Computed values

WC gives ZrTiNbN3 (Imm2) a theoretical energy band gap of 0.00 eV.
r²SCAN+rVV10 predicts that orthorhombic MoRuAl4 (Cmmm) has a theoretical energy band gap of 0.00 eV.
HSEsol gives rhombohedral ordered Ga0.5Al0.5Sb0.5As0.5(11-20) surface (R3m) (8.3 Å film) a theoretical energy band gap of 1.44 eV.
HSE predicts that the (11-20) surface of Pb4SnSe4Te (R3m) (4.3 Å film) has a theoretical energy band gap of 1.85 eV. Experiment gives bulk Pb4SnSe4Te (alloy, Fm-3m) a band gap of 0.14 eV (300 K, handbook value).
HSE06@PBE gives MoTe4Br (P-1) a theoretical energy band gap of 1.21 eV.
HSE06@PBE predicts that orthorhombic LiC(010) surface (Immm) (16.9 Å film) has a theoretical energy band gap of 4.00 eV.
GGA-PBEsol predicts that NbMo5 (P2/m) has a theoretical energy band gap of 0.00 eV.
GGA-PBE predicts that 2H-ScCuO2(11-20) surface (6.5 Å film) has a theoretical energy band gap of 2.29 eV. In experiments on bulk ScCuO2 (phase not stated), the optical gap is 3.3 eV.
PBE0@PBE gives tetragonal ordered Sn0.5Ge0.5O2(100) surface (P-42_1m) (6.9 Å film) a theoretical energy band gap of 4.10 eV.
rSCAN predicts that orthorhombic CaBi2(001) surface (Cmcm) (11.3 Å film) has a theoretical energy band gap of 0.00 eV. In the lab, bulk CaBi2 (Cmcm) shows a band gap of 0 eV (a metal, no gap).
HSE predicts that SrCaRu2O6 (I-42m) has a theoretical energy band gap of 0.00 eV.
PBE+D3 predicts that orthorhombic Au2S3(010) surface (Fdd2) (7.2 Å film) has a theoretical energy band gap of 0.42 eV.
DFT-LDA predicts that the (11-20) surface of Pb3C2Ge (P3m1) (4.0 Å film) has a theoretical energy band gap of 0.44 eV.
PBE+D3(BJ) predicts that a nanosheet of monoclinic W4S3O5 (Cm) (1 layer) has a theoretical energy band gap of 1.46 eV.
GGA-PBEsol predicts that rhombohedral MgTiNi2Bi2 (R3m) (remark: doubtful: the gap is so narrow that the bands may be crossed or inverted) has a theoretical energy band gap of 0.05 eV.
r²SCAN+D3(BJ) predicts that tetragonal BaSnF4 (P4/nmm) has a theoretical energy band gap of 3.81 eV.
GGA-PBE predicts that rhombohedral InGaS3(10-10) surface (R32) (7.4 Å film) has a theoretical energy band gap of 1.49 eV. Measurements on bulk InGaS3 (P61) find a band gap of 2.73 eV (imaging spectroscopic ellipsometry).
HSE03 predicts that orthorhombic ordered AlP0.25As0.5Sb0.25 (Pmm2) has a theoretical energy band gap of 1.23 eV.
HSE06@PBE predicts that monoclinic In2O3(001) surface (C2/c) (7.9 Å film) has a theoretical energy band gap of 2.85 eV. When bulk In2O3 (Ia-3) is measured, the band gap is 2.95 eV (ceramic, diffuse reflectance).
WC predicts that a (10-10)-cut slab of Sr (about 11 Å thick, with Pb for the outermost Sr) has a theoretical energy band gap of 0.00 eV.
GGA-PBE predicts that Ga4SbP3 (P-43m) has a theoretical energy band gap of 0.35 eV.
vdW-DF-C09 predicts that a sheet of TiOBr (Pmmn) (1 layer) has a theoretical energy band gap of 0.00 eV. Experiment gives TiOBr (Pmmn) an optical gap of 2.0 eV (roughly, between 4 and 300 K, by optical transmittance, on a single crystal).
GGA-PBE predicts that trigonal Ga2NP(11-20) surface (P3m1) (5.3 Å film) has a theoretical energy band gap of 0.97 eV.
r²SCAN gives the (001) surface of β-TaNO (P21/c) (5.2 Å film) a theoretical energy band gap of 2.16 eV. Measurements on bulk TaNO (P21/c) find a band gap of 2.5 eV (approximate value).